formula, space group, functional, V/N [A^3/atom], experiment
BiNdNa2Sb, "P4/nmm, #129", PBEsol, 29.2, -
palladium monosilicide, "P63/mmc, #194", PW91, 16.1, PdSi (Pnma): volume 14.51 Å³/atom (diffraction)